Ta₃CN₂ (Imm2), ordered, space group Imm2, 50% unlike pairs by DFT-PBE => mean atomic volume 11.0 A^3/atom
PbSi₃C₄ (Cm) by GFN1-xTB (tight binding) => isotropic shear modulus μ (Hill approximation) 106.0 GPa, E_Hill 264.6 GPa, Hill-averaged Poisson ratio 0.248, polycrystalline longitudinal elastic wave velocity vl 7.506 km s⁻¹, speed of sound (shear waves, polycrystal) 4.343 km s⁻¹
WSSe (P3m1), (0001)-plane biaxial strain: +1.6% by GFN1-xTB (tight binding) => hole effective mass (harmonic mean over directions) 0.713 m₀, energy relative to the unstrained structure 6.133 meV per atom, mean in-plane normal stress in the tension-positive convention 3.356 GPa
SrGe6N8 (Imm2) by MACE-MPA-0 (machine-learned potential) => ΔHf -0.23 eV/atom
D022-Ga₃Ti by PET-OMAD-S (machine-learned potential) => lowest zone-center optical phonon frequency (negative if imaginary) 113.1 cm-1
Na2SnCl6 (Fm-3m) by DFT-PBEsol (remark: doubtful) => hole effective mass (harmonic mean over directions) 1.269 m₀
ordered Ta₀.₅Nb₀.₅N (P6̄m2) by DFT-PBE => a-axis length 2.973 angstrom, length of lattice vector c 5.592 angstrom, volumetric mass density 11.71 g/cm³, average nearest-neighbor distance 2.213 angstrom, minimum first-shell distance around Ta 2.212 angstrom, maximum first-shell bond length around tantalum 2.212 angstrom
BaHg2As2 (I4/mmm) by PET-OMAD-S (machine-learned potential) => elastic stiffness c11 59.28 GPa, elastic stiffness c12 35.22 GPa, elastic stiffness c13 44.24 GPa, elastic stiffness c33 85.53 GPa, elastic stiffness c44 -1.09 GPa
ScTi6Mo (P-6m2) by PET-OMAD-S (machine-learned potential) => ΔHf 0.10 eV/atom
HgBeS₂ (P4/mmm) by DFT-PBE => mean atomic volume 17.9 A^3/atom
orthorhombic ZnGeN2 (Pna21), +3% biaxial strain in the (001) plane, other dimensions held by DFT-PBE => hole effective mass (harmonic mean over directions) 0.368 m₀
ZrPtSi4 (Amm2) by DFT-PBEsol => mean atomic volume 15.2 A^3/atom
TaLuO₄ (P2/c) by DFT-PBE => lowest zone-center optical phonon frequency (negative if imaginary) 85.98 cm-1
ZrCl₄ (P2/c), (010)-plane biaxial strain: +0.75% by DFT (LDA) => mean atomic volume 25.0 A^3/atom [measured: unstrained ZrCl4 (P2/c): volume 27.82 Å³/atom (diffraction)]
In₃P₂As (Cm) by DFT-r2SCAN => mean atomic volume 26.6 A^3/atom
TiSi (Cmmm), Cmmm starting structure by TPSS => computed band gap 0.00 eV [measured: TiSi (Pnma): band gap 0 eV (metallic, no gap)]